Simulation summary

| crystal | symmetry | system | method | remark | result | lab value |
|---|---|---|---|---|---|---|
| Ni₈SnAs₂ (nickel tin arsenide) | P1̄, #2 | (100)-oriented surface, 8.2 Å slab | r²SCAN+rVV10 | - | work function 4.79 eV | - |
| ZrIr5P | P4/mmm | neutral Ir-on-Zr antisite, 28-atom cell | r²SCAN | - | density of states within about 0.4 eV of the Fermi level 0.585 states/eV per atom | - |
| intermetallic Au₂In | Cmc2₁, #36 | Cd_In, 1 out of 12 | r²SCAN | - | lattice constant a 4.469 Å; lattice constant b 9.241 Å; lattice constant c 5.668 Å; mean distance from the doped site to its 8 nearest neighbours 2.883 Å; change in volume per atom -0.542 % | - |
| intermetallic LaAu₁₀Ag₂ | P1̄, #2 | Va_Ag[0] (site 2 of 2), simulation box of 26 atoms | r²SCAN | - | mean outward shift of the defect site's first shell of neighbours -0.108 Å; largest shift of a host atom 0.255 Å | - |
| Rb₂MgHF₃(100) surface | Immm, #71 | 8.1 Å slab | HSE06 | - | distance between the film's outermost nuclei 6.630 Å; shortest distance between two atoms 1.941 Å | - |
| BaCu₄P₂ (barium copper phosphide) | R3̄m, #166 | - | HSE03 | - | density of states within about 0.4 eV of the Fermi level 0.152 states/eV per atom | - |
| rhombohedral barium bismuthate | - | - | MACE-MPA-0 (machine-learned potential) | - | volume 17.2 Å³/atom | volume 16.52 Å³/atom (diffraction) |
| intermetallic Ti₃WNi₂(110) surface | P4/mmm, #123 | 4.4 Å slab | HSE06 | doubtful: it includes the strain energy of another functional's geometry | surface energy 2.18 J/m2 | - |